Computed values

- MgRh2Pb [Pmma]: r2SCAN meta-GGA energy of formation -0.28 eV per atom
- zinc titanium oxide Zn2TiO4 [I-42d]: r2SCAN+rVV10 volume 12.4 Å³ per atom [observed: Zn2TiO4 (P4322): volume 10.81 Å³/atom (diffraction)]
- BaSrCa4Ru8Si8 [P4mm]: r2SCAN meta-GGA density 5.21 g/cm³, energy above competing phases 8 meV/atom, cohesive energy 5.26 eV/atom, states at Fermi level 0.37 per eV per atom
- Fe-Ni-Al compound Fe3Ni5Al [Cmmm], H_i defect: r2SCAN meta-GGA binding energy of one added H atom -0.11 eV, volume that one added H atom takes up 2.1 Å³, change of the cell's net moment with one H atom added -0.50 μB, net moment lost on adding one H atom 0.50 μB
- Fe-Bi compound FeBi2 [I4/mcm]: r2SCAN meta-GGA largest atomic moment 2.98 μB, magnetisation 0.00 T, size of the spin polarisation at Fermi level 0.00 %, lead of parallel spins over the best other order -16 meV per magnetic atom
- BaPdS [I4/mmm]: r2SCAN meta-GGA theoretical band gap 0.29 eV
- Si3SbBr [P3m1]: r2SCAN+rVV10 net moment 0.00 μB per atom
- Ru5ZnAl7 [Cmmm]: r2SCAN meta-GGA root-mean-square Fermi velocity 4.90 10⁵ m/s, plasma frequency along a 4.37 eV, plasma frequency along b 2.18 eV, plasma frequency along c 4.34 eV
- hafnium vanadium sulfide HfVS3 [C2/m]: r2SCAN meta-GGA energy of formation -1.59 eV per atom
- praseodymium nickel germanide PrNiGe2 [Cmcm], (131) facet: r2SCAN meta-GGA adsorption energy of whole CH4 in r2SCAN -0.23 eV
- GeSbSe2Br [R-3m]: r2SCAN+rVV10 energy of formation -0.33 eV per atom
- Th2CAs [Fd-3m]: r2SCAN+rVV10 bulk modulus 129 GPa
- orthorhombic CaVO3: HSE06 hybrid DFT theoretical band gap 2.09 eV
- V-Mn-Fe compound V5Mn4Fe2 [R-3m], (10-11) facet: r2SCAN meta-GGA surface energy 2.44 J/m²
- YO(NO3) [C2/m]: HSE06+D3 theoretical least direct gap 5.28 eV, theoretical band gap with spin-orbit coupling 5.23 eV, density 3.55 g/cm³, energy above competing phases 49 meV/atom
- Li6Ca3MgP2N8 [Pm]: DD-RSH-CAM theoretical band gap 4.09 eV
- potassium lutetium fluoride K3LuF6 [Ia-3]: HSE06 hybrid DFT theoretical band gap 7.96 eV
- Ni-Pd compound NiPd3 [P4/nmm]: r2SCAN meta-GGA energy of formation 0.00 eV per atom
- Sr-Ca-Bi compound SrCaBi6 [Fm-3m]: r2SCAN+rVV10 density 9.29 g/cm³, cohesive energy 2.89 eV/atom, states at Fermi level 0.43 per eV per atom
- rocksalt LaN [Fm-3m]: r2SCAN meta-GGA density 6.80 g/cm³, cohesive energy 5.88 eV/atom [observed: density 6.73 g/cm³ (cubic, 298 K), cohesive energy 1205 kJ/mol (heats of formation)]
- Zn3CoSe4 [I-42m], (102) surface, slab: large: the study of adsorption in HSE06+D4 (starting from r2SCAN's structures) adsorption energy of CO by HSE06+D4 -0.88 eV
- Al13AsP10Se3 [P3]: DD-r2SCANH with spin-orbit coupling theoretical band gap 2.76 eV
- CuAlSi2P4 [I-4], (211) surface: r2SCAN+rVV10 surface energy 1.29 J/m²
- Zn24Se6S17 [Pm]: HSE06 hybrid DFT theoretical least direct gap 2.65 eV
- KLiBa2Th4N3F13 [Cmmm], (001) surface: r2SCAN+rVV10 semilocal ionisation energy 1.87 eV, semilocal electron affinity -1.80 eV
- BeAs2O6 [P4_2/mnm]: r2SCAN meta-GGA shear modulus 144 GPa, Young's modulus 356 GPa
- indium aluminum arsenide In3AlAs4 [P-43m], (100) facet: the study of adsorption in HSE06+D4 (starting from r2SCAN+rVV10's structures) adsorption energy of H by HSE06+D4 0.41 eV
- nickel indium rhodium oxide Ni3In2Rh3O12 [R3]: r2SCAN meta-GGA volume 10.6 Å³ per atom
- Pt-Co-Ga compound Pt2CoGa [I4/mmm]: OFR2 density 15.68 g/cm³, states at Fermi level 0.25 per eV per atom
- rubidium gallium antimonide Rb3Ga10Sb7 [I4_1md]: r2SCAN+rVV10 volume 28.0 Å³ per atom
- rubidium scandium telluride RbScTe2 [P6_3/mmc]: the study of doping limits (r2SCAN+rVV10, against HSE06's band edges) n-type doping limit below the conduction-band bottom -0.63 eV, p-type doping limit above the valence-band top -0.77 eV
- CsInO2 [I-42d], (100) surface: r2SCAN meta-GGA surface energy 0.80 J/m²